HSE run on MnO6PdTe in P-31c finished: average volume per atom = 11.7 Å3/atom
r²SCAN run on C8ErMo15 in Cm finished: average volume per atom = 12.8 Å3/atom
r²SCAN+rVV10 run on GaInTe2 in C2/c finished: average volume per atom = 33.1 Å3/atom
r²SCAN run on MgNY3 in Pm-3m finished: average volume per atom = 23.2 Å3/atom
r²SCAN+rVV10 run on Nd2PRbTe2 in P-3m1 finished: average volume per atom = 33.5 Å3/atom
r²SCAN run on Hf8N5 in P-4m2 finished: average volume per atom = 14.2 Å3/atom
r²SCAN run on GdO6Rb3Sc2 in I-42d finished: average volume per atom = 20.1 Å3/atom
r²SCAN+rVV10 run on GaHf2InSe6 in P3m1 finished: average volume per atom = 25.8 Å3/atom
r²SCAN run on N2PoZr2 in P21/m finished: average volume per atom = 19.1 Å3/atom
r²SCAN run on LaScPd in Amm2, no spin finished: average volume per atom = 25.0 Å3/atom
r²SCAN run on PbS32Zn31 in P-43m finished: average volume per atom = 20.0 Å3/atom
GGA-PBEsol run on La3Ru2Zn2P in I4/mmm finished: average volume per atom = 21.8 Å3/atom
r²SCAN+rVV10 run on rock-salt lithium fluoride finished: average volume per atom = 7.8 Å3/atom; vs expt.: volume 8.17 Å³/atom (diffraction)
HSE06+D3 run on S2SeY2 in Pnma finished: average volume per atom = 21.3 Å3/atom
r²SCAN run on K4Mo14N21 in P-6 finished: average volume per atom = 12.5 Å3/atom
r²SCAN+rVV10 run on hafnium(III) bromide (HfBr3) in P63/mcm finished: average volume per atom = 29.9 Å3/atom